HSE06 run on Ti₂Pb intermetallic [P6₃/mmc] finished: calculated energy gap = 0.0 eV
WC run on CuInS2 [P-4m2], on the lattice of CuInSe2 finished: calculated energy gap = 0.0 eV [experiment: unstrained CuInS2 (I-42d): band gap = 1.56 eV (powder, optical transmission)]
PBEsol+DMFT run on HfTiCN [Pmn2₁] finished: calculated energy gap = 0.0 eV
optB88-vdW run on RuAsTe [P2₁/c] finished: calculated energy gap = 0.2 eV
HSE06 run on gold copper silicide (Au₄CuSi) [Cmmm], on the lattice of Au4CuGa finished: calculated energy gap = 0.0 eV
HSE06 run on cobalt rhodium selenide (CoRh₃Se₈) [R3̄m] finished: calculated energy gap = 0.0 eV
HSE06 run on layered hexagonal MgMoN₂, +3% biaxial strain in the (0001) plane finished: calculated energy gap = 0.7 eV
HSE06 run on In5PAs2Sb2 [Imm2], +1.2% shear strain between [100] and [001] finished: calculated energy gap = 0.3 eV
HSE06 run on SrAlLaIn intermetallic [P4mm] finished: calculated energy gap = 0.0 eV
LDA run on Sc2AgGa [Fm-3m] finished: calculated energy gap = 0.0 eV
LDA run on beryllium cadmium sulfide (BeCd₂S₃) [I4̄m2] finished: calculated energy gap = 1.6 eV
HSE06 run on Al3P2As [Imm2], -1.6% biaxial strain in the (001) plane finished: calculated energy gap = 2.0 eV
r2SCAN-L run on Rh₂CuAl intermetallic [P4/mmm] finished: calculated energy gap = 0.0 eV
r2SCAN run on iridium aluminum oxide (IrAlO₄) [I4₁md] finished: calculated energy gap = 0.0 eV
rMS-RPBEl run on hafnium zirconium molybdenum silicide (HfZrMo₂Si₂) [Cm] finished: calculated energy gap = 0.0 eV
HSEsol run on Fr₂MnI₂Cl₄ [I4/mmm] (remark: doubtful: the cells may differ in a second way, such as a distortion that only some of them made, so their differences needn't come from the stated change) finished: calculated energy gap = 0.3 eV